DFT results

## cadmium silicon phosphide chalcopyrite
DFT (r2SCAN) results
unit-cell parameter a: 5.693 Å
c: 10.47 Å
ρ: 3.962 g/cc
avg. NN distance r_NN: 2.332 Å
shortest Si–neighbor distance in the first coordination shell: 2.253 Å
longest Si–neighbour distance in the first coordination sphere: 2.253 Å
observed: a = 5.678, c = 10.431 Å (chalcopyrite, 298 K), density 4 g/cm³ (chalcopyrite)

## SrNiSeO6 (P312, trigonal)
DFT (r2SCAN) results
unit-cell parameter a: 4.838 Å
c: 5.443 Å
ρ: 4.835 g/cc
avg. NN distance r_NN: 1.882 Å
shortest Ni–neighbor distance in the first coordination shell: 1.860 Å
longest Ni–neighbour distance in the first coordination sphere: 1.860 Å

## 2H-gallium(II) sulfide, [0001] axis strained uniaxially by +1.5%
r2SCAN+D3(BJ) results
unit-cell parameter a: 3.574 Å
c: 15.72 Å
ρ: 3.888 g/cc
avg. NN distance r_NN: 2.326 Å
shortest Ga–neighbor distance in the first coordination shell: 2.326 Å
longest Ga–neighbour distance in the first coordination sphere: 2.440 Å
observed: unstrained GaS (2H hexagonal (beta), P63/mmc): a = 3.587, c = 15.504 Å (X-ray diffraction); unstrained GaS (P63/mmc): density 3.86 g/cm³ (298 K)

## K2AgSb (Cmcm, orthorhombic)
DFT (r2SCAN) results
unit-cell parameter a: 10.49 Å
lattice parameter b: 8.334 Å
c: 6.269 Å
ρ: 3.731 g/cc
avg. NN distance r_NN: 3.141 Å
shortest Sb–neighbor distance in the first coordination shell: 2.702 Å

## RbVOBr2Cl2 (C2, monoclinic)
DFT (PBEsol) results
remark: doubtful
unit-cell parameter a: 12.23 Å
lattice parameter b: 4.614 Å

## B2PSb (R3m, rhombohedral), at a pressure of 12 GPa
DFT (r2SCAN) results
unit-cell parameter a: 3.375 Å
c: 16.66 Å
ρ: 5.285 g/cc
avg. NN distance r_NN: 1.982 Å
shortest B–neighbor distance in the first coordination shell: 1.883 Å
longest B–neighbour distance in the first coordination sphere: 2.231 Å

## NaLi2Zr3Rh3Sn3 (Imm2, orthorhombic), at a pressure of 3 GPa
hybrid DFT (HSE06) results
unit-cell parameter a: 4.542 Å
lattice parameter b: 13.63 Å
c: 6.435 Å
ρ: 8.134 g/cc
avg. NN distance r_NN: 2.753 Å
shortest Na–neighbor distance in the first coordination shell: 2.800 Å

## Ga2AlBN4 (P-42m)
DFT (r2SCAN) results
unit-cell parameter a: 4.253 Å
c: 4.253 Å
ρ: 5.036 g/cc
avg. NN distance r_NN: 1.747 Å
shortest B–neighbor distance in the first coordination shell: 1.646 Å
longest B–neighbour distance in the first coordination sphere: 1.646 Å